Ga4P2AsSb [P-42m] by HSE06 hybrid DFT -> calculated band gap 1.04 eV
intermetallic PtCu3 [Pmmm] by r2SCAN meta-GGA -> transverse speed of sound in a polycrystal 2.170 km/s, elastic Debye temperature 312.6 K
Ti3NbC2N2 [Cmmm] by MACE-MPA-0 (machine-learned potential) (remark: without LO-TO splitting) -> top optical phonon 743 cm-1
AlPt2Si2 (aluminum platinum silicide) [C2/m] by DFT (PBEsol) -> energy of formation -0.59 eV/atom
WSnS2Se2 [P-6m2] by BEEF-vdW (remark: doubtful: it relaxed to a cell whose proportions differ from the given one's by over 8%) -> density of states within about 0.2 eV of the Fermi level 0.322 states/eV per atom
Ti2CuAl [P4/mmm] by PET-OMat-S (machine-learned potential) -> energy of formation -0.24 eV/atom
PtNO2F6 [Cmmm], at p = 6 GPa by rVV10 -> lowest optical phonon at the zone centre (negative if imaginary) -57.36 cm⁻¹
SrCaZnN2 (strontium calcium zinc nitride) [I4mm] by DFT (PBEsol) -> lowest optical phonon at the zone centre (negative if imaginary) 120.9 cm⁻¹
rhombohedral elemental bismuth [R-3m] by HSE06 hybrid DFT -> volume 36.1 Å³/atom; vs measured: volume 34.99 Å³/atom (4 K, diffraction)
LiInMn2Sn2 [Imma] by r2SCAN meta-GGA -> energy of formation -0.10 eV/atom
RaAuSF [P4/nmm] by PET-MAD-S 1.6 (machine-learned potential) (remark: without LO-TO splitting) -> top optical phonon 257 cm-1
B2 TiCo [Pm-3m], +2% (110) biaxial strain by DFT-LDA -> net moment 0.00 μB/atom
PtIr [Pmmn] by r2SCAN meta-GGA -> volume 14.7 Å³/atom
Nb4Rh4Ga2BiSb [I-4] by PET-MAD-S 1.6 (machine-learned potential) -> energy of formation -0.48 eV/atom
Na2CsNbO4 (sodium cesium niobium oxide) [I-42m], -3% (001) biaxial strain by r2SCAN meta-GGA -> lattice constant a 5.827 Å, lattice constant c 8.226 Å, density 3.992 g/cm³, mean distance to the nearest neighbour 2.101 Å, shortest distance from O to its first shell of neighbours 1.853 Å, longest distance from O to its first shell of neighbours 1.853 Å
La2ScAg [P4mm] by vdW-DF -> volume 29.9 Å³/atom